We ran PET-MAD-S 1.6 (machine-learned potential) on AlGa3P4 (P-43m) and found that its energy of formation is -0.6 eV/atom.
We ran PET-MAD-S 1.6 (machine-learned potential) on CsCl-type AuMg (remark: without LO-TO splitting) and found that its top optical phonon is 197 cm-1.
We ran rev-vdW-DF2 on trigonal B₂NP (P3̄m1) and found that its calculated band gap is 0.0 eV.
We ran PBEsol on tetragonal MgHfN₂ (I4̄2d) and found that its static permittivity is 10.
We ran PBE on NaCuSc2Te4 (P4/mmm) and found that its density is 5.513 g/cm³, its mean distance to the nearest neighbour is 2.936 Å, its lattice constant a is 5.935 Å, its lattice constant c is 5.873 Å and its mean distance from the Cu site to its 6 nearest neighbours is 2.957 Å.
When Ag4SrCS (P-6m2) (on the lattice of Na4SrCS) is calculated with LAK, the density of states within about 0.2 eV of the Fermi level is 0.178 states/eV per atom.
When hexagonal LiRu₃Si₂ (P6/mmm) (on the lattice of YRu3Si2) is calculated with PW91, the net moment is 0.3 μB/atom.
We ran HSEsol on tetragonal Zn₃Sn₅O₈ (P4mm) (remark: doubtful: the step to a band edge, which was taken from another method's bands, may not hold here) and found that its calculated band gap is 0.0 eV.
We ran PBEsol on rhombohedral Mg₂AsI (R3m) (-3% uniaxial strain along [11-20]) and found that its volume is 31 Å³/atom.
When hexagonal NaNbSe₂ (P6₃/mmc) (+2.4% biaxial strain in the (0001) plane) is calculated with PBE, the calculated band gap is 0.5 eV.
We ran PBE on cubic perovskite GeTiO₃ (remark: doubtful) and found that its hole mass (harmonic mean over directions) is 1.507 m_e.
When tetragonal ordered Ga₀.₅Al₀.₅P (P4̄m2) is calculated with PBEsol, the density is 3.246 g/cm³, the mean distance to the nearest neighbour is 2.361 Å, the lattice constant a is 3.860 Å, the lattice constant c is 10.89 Å and the mean distance from the P site to its 4 nearest neighbours is 2.362 Å.
When a sheet of ordered MoS₁.₅Se₀.₅ (on the lattice of Ge2S3Se) is calculated with r²SCAN, the density of states within about 0.2 eV of the Fermi level is 0.400 states/eV per atom.
When Na4CuPdF8 (P-1) (+2.4% biaxial strain in the (001) plane, other dimensions held) is calculated with r2SCAN+D3(BJ)-ATM, the net moment is 0.1 μB/atom.
When cubic K₃TeF (Pm3̄m) is calculated with HSE06@PBE, the calculated band gap is 3.4 eV.
When KLaHfRuO6 (F-43m) is calculated with PBEsol, the energy of formation is -2.6 eV/atom.
We ran PBEsol on tetragonal Tc₂Al (I4/mmm) (-2.25% uniaxial strain along [001]) and found that its density of states within about 0.2 eV of the Fermi level is 0.544 states/eV per atom, its mean Fermi velocity is 4.412 10⁵ m/s, its energy relative to the unstrained cell is 3.660 meV/atom and its uniaxial stress, positive in tension is -3.711 GPa.
We ran MACE-MPA-0 (machine-learned potential) on tetragonal SmRuSi (P4/nmm) (+0.8% biaxial strain in the (001) plane) and found that its volume is 20 Å³/atom. Measurements on unstrained SmRuSi (P4/nmm) find a volume of 19.50 Å³/atom (diffraction).
When tetragonal tantalum monophosphide (I4₁md) is calculated with PET-OMAD-S (machine-learned potential), the volume is 15 Å³/atom.
When a sheet of GeScSbTe₄ is calculated with PBEsol, the hole mass (harmonic mean over directions) is 0.280 m_e.
When Y6CoBr10 (P-1) (-1% uniaxial strain along [100]) is calculated with PBEsol, the lattice constant a is 7.088 Å.
When tetragonal Sr₂MnCoO₆ (P4/mmm) is calculated with PBE, the net moment is 0.5 μB/atom.
We ran PBE on orthorhombic RuOS (Pmn2₁) (remark: doubtful: it includes the strain energy of another functional's geometry) and found that its energy of formation is -0.7 eV/atom.
We ran SCAN on rhombohedral ordered Ta₀.₅Nb₀.₅C (R3̄m) and found that its density of states within about 0.2 eV of the Fermi level is 0.356 states/eV per atom.
We ran MACE-MPA-0 (machine-learned potential) on tetragonal perovskite RbTaO3 (P4mm) and found that its volume is 14 Å³/atom. Measurements on RbTaO3 (C2/m) find a volume of 16.53 Å³/atom (diffraction).
We ran PBE on orthorhombic TiWO₅ (Pmn2₁) (+1% biaxial strain in the (001) plane) and found that its longest distance from W to its first shell of neighbours is 2.227 Å and its strain normal to the (001) plane is -0.799 %.
When tetragonal ZnBAlS₄ (I4̄) is calculated with PET-MAD-S 1.6+D3(BJ) (machine-learned potential), the shear modulus (Hill average) is 35.44 GPa, the Young's modulus (Hill average) is 90.68 GPa, the elastic constant C11 is 102.1 GPa, the elastic constant C12 is 39.39 GPa, the elastic constant C13 is 60.21 GPa and the elastic constant C33 is 94.59 GPa.
We ran PBE+U on rhombohedral Ag₂FeC₂O₆ (R3̄) and found that its volume is 12 Å³/atom.
We ran HSE06@PBE on cubic tricesium antimonide (-2.4% uniaxial strain along [110]) and found that its calculated band gap is 1.4 eV. Experimentally, unstrained Cs3Sb (DO3, Fm-3m) has a band gap of 1.6 eV.
We ran PBE on orthorhombic AgCuNiSn (Pmm2) and found that its longest distance from Cu to its first shell of neighbours is 3.033 Å.
We ran WC on rhombohedral LiPt₂In₃ (R3m) and found that its volume is 21 Å³/atom.
We ran SevenNet-0 (machine-learned potential) on orthorhombic AuAlZr₂O₆ (Pmm2) and found that its lowest optical phonon at the zone centre (negative if imaginary) is 19.14 cm⁻¹.